{"formula": "cubic Cs3Sb", "sg": "Fm-3m", "case": "(100) surface, ending in half a plane of Cs over CsSb", "xc": "r2SCAN+rVV10", "remark": "The ionisation energy lies outside the usual range, so it may be wrong", "work function Φ [eV]": 1.58, "experiment": "Cs3Sb (Fm-3m): work function = 1.5 eV (film, doped, photoelectron energy spectra in PEEM)"}
{"formula": "Sc3IrGa3Ge2 (0001) surface", "sg": "P-62m, #189", "case": "terminated by Ga3Ge2 over Sc3Ir", "xc": "r2SCAN", "work function Φ [eV]": 4.99}
{"formula": "BaIr2In9 (0001) surface", "sg": "P6/mmm, #191", "case": "terminated by half a layer of In over BaIr2In3", "xc": "r2SCAN", "work function Φ [eV]": 3.70}
{"formula": "UAu2In (111) surface", "sg": "Fm-3m, #225", "case": "terminated by In over Au", "xc": "r2SCAN", "work function Φ [eV]": 4.35}
{"formula": "MgAg3Zn4", "sg": "Immm", "case": "(001) surface, ending in AgZn over 2 Zn", "xc": "r2SCAN", "work function Φ [eV]": 4.13}
{"formula": "LaCu13", "sg": "Fm-3c", "case": "(110) surface, ending in half a plane of LaCu over Cu", "xc": "r2SCAN", "work function Φ [eV]": 3.68}
{"formula": "Ti3CrC2As2 (10-12) surface", "sg": "P3m1, #156", "case": "terminated by half a layer of C over Cr", "xc": "r2SCAN", "work function Φ [eV]": 4.65}
{"formula": "LaPd4Sb (110) surface", "sg": "Cmmm, #65", "case": "terminated by half a layer of PdSb over Pd", "xc": "r2SCAN", "work function Φ [eV]": 4.70}
{"formula": "LaPdSn2 (131) surface", "sg": "Cmcm, #63", "case": "terminated by Pd over Sn", "xc": "r2SCAN", "work function Φ [eV]": 3.86}
{"formula": "Y2Co3Ni (01-12) surface", "sg": "R-3m, #166", "case": "terminated by half a layer of Y over 2 Co", "xc": "r2SCAN", "work function Φ [eV]": 3.19}
{"formula": "HfWSi (001) surface", "sg": "Pnma, #62", "case": "terminated by Hf over Si", "xc": "r2SCAN", "work function Φ [eV]": 4.35}
{"formula": "TbPd2Si2 (101) surface", "sg": "I4/mmm, #139", "case": "terminated by Pd over Si", "xc": "r2SCAN", "work function Φ [eV]": 4.88}
{"formula": "NbFe6Al5 (011) surface", "sg": "Immm, #71", "case": "terminated by half a layer of Al over Fe, Al, Fe and Al", "xc": "r2SCAN", "work function Φ [eV]": 3.98}
{"formula": "Y6Al2O", "sg": "Fm-3m", "case": "(111) surface, ending in half a plane of O over Y3Al", "xc": "r2SCAN", "work function Φ [eV]": 3.42}
{"formula": "BaSi (001) surface", "sg": "Cmcm, #63", "case": "terminated by BaSi over BaSi", "xc": "r2SCAN", "work function Φ [eV]": 2.33}
{"formula": "chalcopyrite TlCuS2 (001) surface", "case": "terminated by 2 S over TlCu", "xc": "r2SCAN", "work function Φ [eV]": 5.53}
{"formula": "GdTe2 (111) surface", "sg": "P4/nmm, #129", "case": "terminated by Gd over Te", "xc": "r2SCAN+rVV10", "work function Φ [eV]": 4.43}
{"formula": "Sc8Ru2Ga (011) surface", "sg": "Imm2, #44", "case": "terminated by ScRu over Sc", "xc": "r2SCAN", "work function Φ [eV]": 3.51}
{"formula": "AgGeSeS2 (100) surface", "sg": "C2/m, #12", "case": "terminated by S over S and Ag", "xc": "r2SCAN+rVV10", "work function Φ [eV]": 5.51}
{"formula": "Sc2Mg2CuAu2Zn (100) surface", "sg": "P-4m2, #115", "case": "terminated by ScMgAuZn over ScMgCuAu", "xc": "r2SCAN", "work function Φ [eV]": 3.86}
{"formula": "Hf2TiIr2In3 (010) surface", "sg": "Amm2, #38", "case": "terminated by In over Ir", "xc": "r2SCAN", "work function Φ [eV]": 4.52}
{"formula": "LaAu (210) surface", "sg": "Pnma, #62", "case": "terminated by Au over La", "xc": "r2SCAN", "work function Φ [eV]": 2.94}
{"formula": "Y6Ge2Te3S (001) surface", "sg": "C2/m, #12", "case": "terminated by half a layer of S over Y", "xc": "r2SCAN+rVV10", "work function Φ [eV]": 3.56}
{"formula": "CaLaPdZn", "sg": "Amm2", "case": "(001) surface, ending in Ca over Zn", "xc": "r2SCAN", "work function Φ [eV]": 2.88}